PbFe₂TiO₆ in R3, at the lattice parameters of BaFe₂TiO₆; DFT (PBEsol) (remark: doubtful); theoretical electronic band gap 0.7 eV
trigonal tellurium in P3₂21, pressurized to 1 GPa; PBE+D4; theoretical electronic band gap 0.0 eV; vs measured: Te (P3121) at ambient pressure: band gap = 0.34 eV (298 K)
Ge₂SeTe, two-dimensional crystal, +2% in-plane biaxial strain; rev-vdW-DF2; EA 4.0 eV
germanium, pressurized to 1.5 GPa; PET-OMAD-S (machine-learned potential); K0 71 GPa; vs measured: Ge (diamond cubic, Fd-3m) at ambient pressure: bulk modulus = 77 GPa
LiNbO3-type zinc metastannate; MACE-MPA-0 (machine-learned potential); heat of formation -1.7 eV/atom
Li2ZnOSe in P4/mmm, +1.2% uniaxial strain along [100]; PBE0; theoretical electronic band gap 1.9 eV
NaCsGeF6 in F-43m; PBEsol+D3; arithmetic mean of the Voigt and Reuss shear moduli 15.96 GPa; Hill-averaged Young's modulus 41.72 GPa; elastic modulus C11 54.92 GPa; elastic modulus C12 26.55 GPa; elastic modulus C44 17.27 GPa
Ga₄Se₃S in R3m; BLYP+D3(BJ) (remark: without LO-TO splitting); highest Γ-point phonon frequency 325 cm^-1; vs measured: Ga4Se3S (alloy, P-6m2): highest zone-centre phonon = 324.9 cm⁻¹ (300 K, Raman scattering)
3R-MoS2 in R3m, +1.5% biaxial strain in the (0001) plane; PBE0@PBE; theoretical minimum direct band gap 2.725 eV
Pb₂TiMoO₆ in P4/mmm; DFT (PBE); D(E) averaged from about 0.2 eV below to about 0.2 eV above EF 0.291 states/eV per atom
SrMn3V4O12 in C2/m; PBE+U; atomic volume 11 Å3/atom
cubic Rb₂KFeF₆; PBE+U; lattice constant a 9.031 Å; vs measured: a = 8.867 Å (cubic elpasolite)
BaPbZr2O6 in Pm; MACE-MPA-0 (machine-learned potential) (remark: without LO-TO splitting); highest Γ-point phonon frequency 721 cm^-1
rutile titanium dioxide, +1.5% equibiaxial strain in (001); MACE-MPA-0 (machine-learned potential); lowest q = 0 optical phonon frequency ν_opt (minus sign if imaginary) -125.3 cm^-1
K2P4S7 in C2/c; PET-OMAD-S (machine-learned potential); lowest q = 0 optical phonon frequency ν_opt (minus sign if imaginary) 36.67 cm^-1
GeSc₄Te₇ in P-3m1; vdW-DF; heat of formation -1.1 eV/atom
SrMnSb₂ in I-4m2, pressurized to 8 GPa; rev-vdW-DF2+U; magnetic moment 0.0 μB/atom
Mn2AgZn in P4/mmm; SevenNet-0 (machine-learned potential) (remark: doubtful: it relaxed to a cell whose proportions differ from the given one's by over 8%); arithmetic mean of the Voigt and Reuss shear moduli 41.15 GPa; Hill-averaged Young's modulus 104.3 GPa; max. Γ phonon freq. (computed cell) 222.9 cm^-1
Cd₃ZnSSe₃ in Cm; DFT (PBE); hole effective mass (harmonic mean over directions) 0.199 m_e
cesium lead chloride in I4/mcm; HSE06 hybrid DFT; theoretical minimum direct band gap 3.154 eV
tetragonal zirconia; WC (remark: doubtful: it includes the strain energy of another functional's geometry); relative energy (fluorite-type polymorph taken as zero) -20.96 meV/atom
stishovite (silica) in P4₂/mnm, +3% [100] uniaxial strain; DFT (PBEsol); theoretical electronic band gap 5.2 eV; vs measured: unstrained SiO2 (P42/mnm): optical gap = 8.75 eV (single crystal, 290 K, optical absorption threshold)
SnPbSeTe in P4/mmm; PET-MAD-S 1.6 (machine-learned potential); atomic volume 31 Å3/atom
In2NAs in R3m, +2% uniaxial strain along [0001]; DFT (PBEsol); atomic volume 21 Å3/atom
MnPdNi₆ in P4/mmm; DFT-LDA; D(E) averaged from about 0.2 eV below to about 0.2 eV above EF 1.629 states/eV per atom; electron spin polarization in an energy window around EF -30.83 %; largest local magnetic moment (spin contribution) 2.953 μ_B
AgAu₂N in P4/mmm; PET-OMat-S (machine-learned potential) (remark: without LO-TO splitting); highest Γ-point phonon frequency 472 cm^-1
Pt₃Cd₃Sn₂ in Pmm2, +3% biaxial strain in (001), no Poisson relaxation; DFT (PBE); mean nearest-neighbour distance 2.773 Å; smallest first-neighbour distance of platinum 2.655 Å; largest Pt–ligand distance in the first coordination shell 3.222 Å
Ni₈GeSi₃ in Imm2, pressurized to 8 GPa; DFT (PBE); D(E) averaged from about 0.4 eV below to about 0.4 eV above EF 0.489 states/eV per atom
manganese telluride in P6₃/mmc, pressurized to 2 GPa; DFT (PBE); average Fermi velocity 3.392 10⁵ m/s; largest local magnetic moment (spin contribution) 3.902 μ_B; vs measured: MnTe (P63/mmc): ordered moment = 4.62 μB (for Mn, at 2 K, by neutron diffraction, on a single crystal)
KMgSb in P4/nmm, at the lattice parameters of KMgBi; r2SCAN meta-GGA (remark: without LO-TO splitting); highest Γ-point phonon frequency 260 cm^-1
MoLi₇ in Fm-3m; DFT (PBEsol) (remark: doubtful); atomic volume 18 Å3/atom
Ruddlesden–Popper Ba₃Sn₂O₇; r2SCAN meta-GGA; theoretical electronic band gap 2.6 eV